{"formula": "cubic Cs2SrCaBr6", "sg": "Fm-3m, no. 225", "xc": "DD-RSH-CAM", "theoretical band gap [eV]": 7.12}
{"formula": "9R-BaRuO3", "sg": "R-3m", "case": "-3.6% uniaxial strain along [11-20]", "measured": "unstrained BaRuO3 (R-3m): volume 13.78 Å³/atom (diffraction)", "xc": "HSE06", "cell volume per atom [Å^3/atom]": 13.4}
{"formula": "tetragonal BeGaAlSe4", "sg": "I-4, no. 82", "case": "(001) biaxial strain, ε = -1.6%", "xc": "B3LYP+SOC", "cell volume per atom [Å^3/atom]": 23.1}
{"formula": "B19 TiNi", "sg": "Pmma", "measured": "TiNi (P21/m): volume 13.73 Å³/atom (diffraction)", "xc": "r2SCAN+rVV10", "cell volume per atom [Å^3/atom]": 13.2}
{"formula": "RbKNaAs", "sg": "F-43m", "case": "on the lattice of RbKNaSb", "xc": "PBEsol", "remark": "doubtful: the gap is so narrow that the bands may be crossed or inverted", "theoretical minimum vertical band gap [eV]": 0.128}
{"formula": "tetragonal Hf4Nb3", "sg": "I4/mmm, no. 139", "xc": "PET-OMat-S (machine-learned potential)", "c44 [GPa]": 42.05, "ν_VRH": 0.368, "polycrystalline P-wave velocity [km s⁻¹]": 3.726, "transverse sound velocity v_t of the polycrystalline aggregate [km s⁻¹]": 1.701, "θ_D^el [K]": 208.6}
{"formula": "L12 Fe3Pt", "sg": "Pm-3m", "case": "+1.2% biaxial strain in the (110) plane", "measured": "unstrained Fe3Pt (Cu3Au type, Pm-3m): ordered moment 2.7 μB (for Fe, 4.2 K, atomically ordered)", "xc": "LDA (VWN)", "electronic DOS in a window of about ±0.2 eV centered on the Fermi energy [states/eV per atom]": 1.234, "average electron speed at the Fermi level [10⁵ m/s]": 2.891, "spin polarization near the Fermi level [%]": -46.56, "highest spin moment of any atom [μB]": 2.652}
{"formula": "AgV2Ga4", "sg": "I4/mmm", "xc": "PBEsol", "cell volume per atom [Å^3/atom]": 15.2}
{"formula": "tetragonal Sr2Cr3As2O2", "sg": "I-4m2, no. 119", "xc": "HSE06", "theoretical band gap [eV]": 0.00}
{"formula": "monoclinic Ni2Pt2Al", "sg": "C2/m, no. 12", "xc": "PBEsol+DMFT", "maximum PM-phase persistent d-shell moment [μB]": 0.229, "largest instantaneous d-electron local moment [μB]": 1.026, "ratio of the quasiparticle effective mass to the band mass": 1.612}
{"formula": "orthorhombic Al2SSe2", "sg": "Imm2, no. 44", "xc": "MS2", "theoretical band gap [eV]": 2.72}
{"formula": "cubic TaRhAgCu", "sg": "F-43m, no. 216", "xc": "HSE06", "cell volume per atom [Å^3/atom]": 15.1}
{"formula": "rhombohedral Bi3AsSe6", "sg": "R3m, no. 160", "case": "(0001) biaxial strain, ε = +1%", "xc": "r2SCAN+D3(BJ)", "cell volume per atom [Å^3/atom]": 27.6}
{"formula": "monoclinic HfTa2Pt2S10", "sg": "C2/m, no. 12", "case": "(100) biaxial strain, ε = +0.75%", "xc": "rVV10", "electronic DOS in a window of about ±0.4 eV centered on the Fermi energy [states/eV per atom]": 0.334, "strain energy [meV/atom]": 0.936, "average in-plane stress (tensile positive) [GPa]": 0.903}
{"formula": "tetragonal K2AgSbO4", "sg": "I-4, no. 82", "case": "(001) biaxial strain, ε = -1%", "xc": "r2SCAN+SOC", "strain energy [meV/atom]": 0.799, "average in-plane stress (tensile positive) [GPa]": -0.670}
{"formula": "tetragonal RbNiSe2", "sg": "I-4m2, no. 119", "xc": "r2SCAN", "remark": "without LO-TO splitting", "highest optical phonon frequency at Γ [1/cm]": 281}